Calculated properties

| crystal | space group | system | theory | remark | highest optical phonon frequency at Γ [cm-1] | experimental value |
|---|---|---|---|---|---|---|
| L12 NbZn₃ | Pm3̄m, no. 221 | - | PBEsol | without LO-TO splitting | 251 | - |
| trigonal Nb2 O9 Pb3 Sr1 | P3̄m1, no. 164 | - | MACE-MPA-0 (machine-learned potential) | without LO-TO splitting | 810 | - |
| tetragonal C1 N1 V2 | P4/mmm, no. 123 | -2.4% biaxial strain in the (110) plane, other dimensions held | LDA | without LO-TO splitting | 712 | - |
| trigonal Ga2 N1 P1 | P3m1, no. 156 | - | LDA | without LO-TO splitting | 574 | - |
| trigonal Cd2 Mg1 O3 | P3̄m1, no. 164 | -2% biaxial strain in the (0001) plane | MACE-MPA-0 (machine-learned potential) | without LO-TO splitting | 505 | - |
| cubic Cd1 Pt1 Si1 | F4̄3m, no. 216 | - | SevenNet-l3i5 (machine-learned potential) | without LO-TO splitting | 170 | - |
| tetragonal Ga2 O2 Se1 | I4/mmm, no. 139 | - | LDA | without LO-TO splitting | 659 | - |
| wurtzite InSb | P63mc | - | LDA | without LO-TO splitting | 185 | InSb (zinc blende, F-43m): highest zone-centre phonon = 180 cm⁻¹ (Raman spectroscopy) |
| hexagonal ordered W₀.₅Mo₀.₅SSe | P6̄m2, no. 187 | - | PBE+D3(BJ) | without LO-TO splitting | 455 | - |
| NbN | Fm-3m | - | rev-vdW-DF2 | without LO-TO splitting | 402 | - |
| Ti4CrN5 | I4/m | - | SevenNet-l3i5 (machine-learned potential) | without LO-TO splitting | 549 | - |
| CdSe | Fm-3m | - | PBEsol | without LO-TO splitting | 100 | CdSe (wurtzite, P63mc): zone-centre TO phonon = 166 cm⁻¹ (A1 (E parallel to c)) |
| InGa4AlAs6 | P3m1 | - | MACE-MPA-0 (machine-learned potential) | without LO-TO splitting | 335 | - |
| BaCaNb2O6 | P4/mmm | - | PBE | without LO-TO splitting | 651 | - |
| monoclinic Ni3 Pd1 Si4 | Pm, no. 6 | - | GFN1-xTB (tight binding) | doubtful: it relaxed to a cell whose proportions differ from the given one's by over 8%; without LO-TO splitting | 320 | - |
| diamond cubic Sn | - | +1.6% uniaxial strain along [001] | PBEsol | without LO-TO splitting | 182 | Sn (diamond cubic (alpha-Sn), Fd-3m): highest zone-centre phonon = 198 cm⁻¹ (film, 300 K, Raman spectroscopy) |
| vacancy-ordered double perovskite Cs₂TeCl₆ | Fm3̄m, no. 225 | +1% biaxial strain in the (001) plane | r2SCAN | without LO-TO splitting | 279 | unstrained Cs2TeCl6 (Fm-3m): highest zone-centre phonon = 289 cm⁻¹ (single crystal, Raman) |
| tetragonal ordered In₀.₅Ga₀.₅N | P4̄m2, no. 115 | - | PBEsol | without LO-TO splitting | 611 | - |
| cubic BN | - | +2% biaxial strain in the (001) plane | GFN1-xTB (tight binding) | without LO-TO splitting | 984 | unstrained BN (zinc blende (cubic), F-43m): highest zone-centre phonon = 1056 cm⁻¹ (Raman scattering) |
| cubic B6 La1 | Pm3̄m, no. 221 | - | PET-OMAD-S (machine-learned potential) | without LO-TO splitting | 1236 | highest zone-centre phonon = 1256 cm⁻¹ (single crystal, A1g mode, highest of the Raman-active modes, Raman scattering) |
| beta-Si₃N₄ | - | - | PET-OMAD-S+D3(BJ) (machine-learned potential) | without LO-TO splitting | 1043 | highest zone-centre phonon = 1047 cm⁻¹ (Raman) |
| hexagonal Bi1 Zn2 | P6₃/mmc, no. 194 | - | PET-OMAD-S (machine-learned potential) | without LO-TO splitting | 151 | - |
| trigonal Ge3 Sb4 | P31c, no. 159 | - | PBEsol | without LO-TO splitting | 208 | - |
| orthorhombic Ta1 Ti1 | Cmmm, no. 65 | -2.4% uniaxial strain along [100], other dimensions held | PBEsol | without LO-TO splitting | 169 | - |
| orthorhombic O6 Pb2 Ti1 | C222, no. 21 | - | PBEsol | without LO-TO splitting | 881 | - |
| rhombohedral Ag1 Cd1 O2 | R3̄m, no. 166 | - | SevenNet-l3i5 (machine-learned potential) | without LO-TO splitting | 366 | - |
| hexagonal GaP | - | +1% biaxial strain in the (10-10) plane | GFN1-xTB (tight binding) | without LO-TO splitting | 304 | unstrained GaP (zincblende, F-43m): highest zone-centre phonon = 365 cm⁻¹ (quoted experimental phonon frequency) |
| Mo3 S4 Se2 | - | 2D sheet, +1% biaxial strain in its plane | GFN1-xTB (tight binding) | without LO-TO splitting | 384 | - |
| Ni2PAs | P-6m2 | +3% biaxial strain in the (0001) plane | PET-OMAD-S (machine-learned potential) | without LO-TO splitting | 349 | - |
| Ba2ZrHfO6 | P4/mmm | - | PBE | without LO-TO splitting | 750 | - |
| cubic Al1 Mn1 | Pm3̄m, no. 221 | - | PBEsol+U | without LO-TO splitting | 347 | - |
| hexagonal Er1 Sc1 | P6̄m2, no. 187 | - | PET-OMat-S (machine-learned potential) | without LO-TO splitting | 170 | - |